DFT results

With EAM (force field), we obtain for W₃Ag [No. 10] a VRH shear modulus G of 110.9 GPa and an E_VRH of 291.7 GPa.
Calculations on In₆AsSb₅ [No. 156] with r²SCAN (remark: doubtful: it includes the strain energy of another functional's geometry) yield a heat of formation of -0.24 eV atom⁻¹.
With HSE06@PBE, we obtain for Ta₂O₅ [No. 59] (-0.5% (001) biaxial strain) a theoretical band gap of 4.12 eV. In experiments on unstrained Ta2O5 (phase not stated), the band gap is 4.0 eV (approximate).
With GGA-PBEsol, we obtain for GeSiO4 [P-421m] (+1% biaxial strain in the (001) plane) a cell parameter a of 4.348 angstrom, a lattice parameter c of 5.550 angstrom, a density of 5.213 g/cm3, an average nearest-neighbor distance of 1.793 angstrom, a shortest O nearest-neighbour distance of 1.777 angstrom and a longest center-to-vertex distance in the O coordination polyhedron of 1.915 angstrom.
With GGA-PBE, we obtain for WMoN2 [P3m1] (+1% biaxial strain in the (10-10) plane) (remark: doubtful) an average Fermi velocity of 3.470 10⁵ m/s.
Calculations on ordered Na₀.₅K₀.₅Ta₀.₅Nb₀.₅O₃ [No. 146] with GGA-PBEsol yield a density of 5.131 g/cm3, an average nearest-neighbor distance of 2.034 angstrom, a cell parameter a of 5.394 angstrom, a lattice parameter c of 16.64 angstrom and an average distance from the K site to its 6 nearest neighbors of 2.641 angstrom.
Calculations on NaLi2F3 [Immm] (at 4.5 GPa) with PW91 yield a mean atomic volume of 9.5 Å3/atom.
Calculations on Mn₂GaSi [No. 31] (↑↓↑↓ spin stacking of (100) planes) with AM05 yield a density of states within about 0.2 eV of the Fermi energy of 0.845 states/eV per atom and a largest single-site spin moment (m_max) of 1.757 μB.
With GGA-PBE, we obtain for Na₂ZnTe₂ [No. 14] a heat of formation of -0.74 eV atom⁻¹.
With PBEsol+D3(BJ), we obtain for moschelite (HgI) [No. 139] (remark: doubtful: it relaxed to a cell whose proportions differ from the given one's by over 8%; without LO-TO splitting) a maximum zone-center phonon frequency (no LO-TO splitting) of 204 cm⁻¹. In experiments on it, the highest zone-centre phonon is 194 cm⁻¹ (Raman and infrared spectroscopy).
Calculations on Zr4CBi4 [I4/mmm] with HSE03 yield a theoretical band gap of 0.00 eV.
With PET-OMAD-S (machine-learned potential), we obtain for YF3 [Pnma] (remark: doubtful: it relaxed to a cell whose proportions differ from the given one's by over 8%) a mean atomic volume of 11.8 Å3/atom. In the lab, it shows a volume of 11.95 Å³/atom (diffraction).
Calculations on ordered W₀.₅Mo₀.₅O₃ [No. 139] (P = 7.5 GPa) with GGA-PBEsol (remark: doubtful: the gap is so narrow that the bands may be inverted) yield an electron effective mass of 0.21 m₀.
Calculations on In₃ScO₆ [No. 146] with GGA-PBE yield a mean atomic volume of 13.0 Å3/atom.
With GGA-PBE, we obtain for hexagonal close-packed Rh (under uniaxial strain of -1% in the [0001] direction) a mean atomic volume of 14.0 Å3/atom. Experimentally, unstrained Rh (Fm-3m) has a volume of 13.75 Å³/atom (diffraction).
With PET-MAD-S 1.6 (machine-learned potential), we obtain for Ta₆RhPt [No. 123] a heat of formation of -0.18 eV atom⁻¹.
With GGA-PBE, we obtain for a sheet of WVS4 a workfunction of 5.92 eV.
With rev-vdW-DF2, we obtain for ZrPtAs₂Br₂ [No. 6] (fixed ZrPtP₂Br₂ cell) (remark: doubtful) a density of states within about 0.2 eV of the Fermi energy of 0.284 states/eV per atom.
Calculations on TiS [Pnma] (on the lattice of TiSe) with GGA-PBEsol yield a density of states within about 0.4 eV of the Fermi energy of 0.685 states/eV per atom.
With r2SCAN+D3(BJ), we obtain for zincblende AlP [No. 216] a mean atomic volume of 20.3 Å3/atom.
With GGA-PBEsol, we obtain for AlSb [No. 216] ((001) biaxial strain, ε∥ = +1.6%, ε⊥ = 0) a theoretical direct gap Eg,dir of 1.163 eV. Experimentally, unstrained AlSb (zincblende, F-43m) has a smallest direct gap of 2.3 eV (0 K, at zone centre).
With r2SCAN+rVV10, we obtain for Pb₂Si₃C₃Sn₂ [No. 160] a mean atomic volume of 18.3 Å3/atom.
With GGA-PBE, we obtain for Nd₂Mn₄Ni₁₃ [No. 160] a mean atomic volume of 13.4 Å3/atom.
Calculations on zinc-blende GaN [F-43m] (+1.2% biaxial strain in the (001) plane) with GGA-PBEsol yield a total (electronic + ionic) dielectric constant of 10.7. Experimentally, unstrained GaN (zincblende, F-43m) has a static permittivity of 9.3.
With MACE-MPA-0 (machine-learned potential), we obtain for Fe₂RhCo [No. 65] (+0.5% (100) biaxial strain) a mean atomic volume of 12.7 Å3/atom.
With GGA-PBEsol, we obtain for NaMgNdHg [No. 216] (remark: not the ground state) a density of states within about 0.2 eV of the Fermi energy of 2.366 states/eV per atom, an average Fermi velocity of 1.242 10⁵ m/s, a spin polarisation near the Fermi level of 58.18 %, a VRH shear modulus G of 12.16 GPa, an E_VRH of 32.23 GPa and an elastic stiffness c11 of 37.01 GPa.
With SCAN, we obtain for AgLiO [No. 194] a theoretical band gap of 0.00 eV.
With LDA, we obtain for MoSeTe [No. 187] a mean atomic volume of 21.4 Å3/atom.
Calculations on Hf3NbFe8 [P3m1] (spins ferromagnetic) with GGA-PBE yield a mean atomic volume of 14.0 Å3/atom.
With GGA-PBE, we obtain for Ca₂WTeO₈ [No. 82] (remark: doubtful) a directional harmonic mean hole mass ⟨1/mh*⟩⁻¹ of 3.032 m₀.
Calculations on ordered LiBr₀.₅Cl₀.₅ [No. 166] with LAK (remark: doubtful: it includes the strain energy of another functional's geometry) yield an energy difference ΔE with respect to the P4/mmm ordered configuration of -4.765 meV per atom.
Calculations on InCu₃O₂ [No. 166] (P = 2.5 GPa) with GGA-PBEsol yield a lowest Γ-point phonon frequency excluding acoustic modes (imaginary reported as negative) of 71.95 cm⁻¹.